{"compound": "Ag2HgGeTe3Se", "space_group": "Cm", "system": "(11-1) surface", "method": "r2SCAN+rVV10", "surface energy per unit area [J m⁻²]": 0.4}
{"compound": "NbMo4Si3", "space_group": "I4/mcm", "system": "(101) surface", "method": "r2SCAN meta-GGA", "surface energy per unit area [J m⁻²]": 2.3}
{"compound": "Y5As2Se", "space_group": "Pnma", "method": "r2SCAN+rVV10", "formation energy from the elements [eV per atom]": -1.3}
{"compound": "Bi3InSn2Se8", "space_group": "C2/m", "method": "HSE06 hybrid DFT", "theoretical minimum vertical gap between the valence and conduction bands [eV]": 0.74}
{"compound": "ZnPt₃Tb₄", "space_group": "Pm", "method": "r2SCAN meta-GGA", "bulk modulus [GPa]": 97}
{"compound": "dihafnium selenide", "space_group": "P6₃/mmc", "method": "r2SCAN meta-GGA", "crystal density [g/cm^3]": 11.56, "signed distance to the hull of all other phases (positive above) [meV/atom]": -22, "E_coh per atom [eV per atom]": 6.02, "total density of states (TDOS) at EF [per eV per atom]": 0.35}
{"compound": "MoZrSi", "space_group": "Pnma", "system": "(112) surface plane", "method": "DFT-LDA", "work function φ [eV]": 4.4}
{"compound": "MoSnO₂", "space_group": "C2/m", "method": "HSE06+D3", "cell volume per atom [Å3/atom]": 14}
{"compound": "orthorhombic dichromium boride", "method": "r2SCAN meta-GGA", "magnetization M [Bohr magnetons per atom]": 0.0}
{"compound": "Y20CrSi11", "space_group": "Amm2", "method": "r2SCAN meta-GGA", "largest local moment [μB]": 3.81, "magnetization [T]": 0.05, "modulus of the electron spin polarization P(EF) [%]": 20, "min(E_non-FM) − EFM [meV per magnetic atom]": 12}
{"compound": "OsWV₂", "space_group": "Fm3̄m", "method": "r2SCAN meta-GGA", "crystal density [g/cm^3]": 14.19, "signed distance to the hull of all other phases (positive above) [meV/atom]": 20, "E_coh per atom [eV per atom]": 6.66, "total density of states (TDOS) at EF [per eV per atom]": 0.46}
{"compound": "Ni3Bi2Sb", "space_group": "Cmcm", "method": "r2SCAN meta-GGA", "crystal density [g/cm^3]": 10.68, "E_coh per atom [eV per atom]": 3.55, "total density of states (TDOS) at EF [per eV per atom]": 0.62}
{"compound": "Al₂CoFe₄", "space_group": "R3̄m", "system": "(011̄5) surface plane", "method": "r2SCAN meta-GGA", "surface energy per unit area [J m⁻²]": 2.2}
{"compound": "W₁₂Sc₇MnO₄₈", "space_group": "P1", "method": "HSE06 hybrid DFT", "theoretical VBM–CBM gap [eV]": 3.3}
{"compound": "IrMgO₄", "space_group": "P2/c", "method": "a learned potential, on slabs that it relaxed and DFT didn't", "area-weighted surface energy of the Wulff shape (MLIP-relaxed slabs, no DFT relaxation) [J m⁻²]": 1.055, "fractional contribution of the dominant facet family to the Wulff surface area, using MLFF-relaxed rather than DFT-relaxed slabs [%]": 25, "equilibrium crystal shape (ECS) flatness (slabs relaxed by ML potential, not DFT)": 1.05, "elongation of the Wulff polyhedron based on surface slabs relaxed by a machine-learned force field instead of DFT": 1.39, "Wulff shape sphericity (MLIP-relaxed slabs, no DFT relaxation)": 0.93}
{"compound": "RuGa₇Cu₈O₁₆", "space_group": "P1", "method": "r2SCAN meta-GGA", "formation energy from the elements [eV per atom]": -1.2}
{"compound": "Ga4S3", "space_group": "Pnnm", "method": "the study of doping limits (r2SCAN+rVV10, against HSE06's band edges)", "EC − EF at the n-type doping limit [eV]": 0.77, "p-type Fermi-level pinning energy above the valence-band maximum [eV]": 0.60}
{"compound": "Er₂BaTe₄", "space_group": "Pnma", "system": "(101) surface plane", "method": "r2SCAN+rVV10", "surface energy per unit area [J m⁻²]": 0.7}
{"compound": "titanium", "space_group": "Fm3̄m", "system": "(100) surface plane", "lab value": "Ti (P63/mmc): mean surface energy = 1.7 J/m²", "method": "r2SCAN meta-GGA", "surface energy per unit area [J m⁻²]": 1.8}
{"compound": "C2H2N6", "space_group": "P21/c", "method": "r2SCAN+rVV10", "magnetization M [Bohr magnetons per atom]": 0.0}
{"compound": "Ag₃Na₂RbP₂", "space_group": "R3̄m", "method": "r2SCAN+rVV10", "bulk modulus [GPa]": 37}
{"compound": "Ti₄N₃", "space_group": "Cmmm", "method": "r2SCAN meta-GGA", "magnetization M [Bohr magnetons per atom]": 0.0}
{"compound": "W₅Nb₄", "space_group": "I4/mmm", "method": "r2SCAN meta-GGA", "crystal density [g/cm^3]": 14.28, "signed distance to the hull of all other phases (positive above) [meV/atom]": 19, "E_coh per atom [eV per atom]": 7.33, "total density of states (TDOS) at EF [per eV per atom]": 0.52}
{"compound": "L12 Zn₃Nb", "lab value": "volume = 15.22 Å³/atom (diffraction)", "method": "r2SCAN+rVV10", "cell volume per atom [Å3/atom]": 15}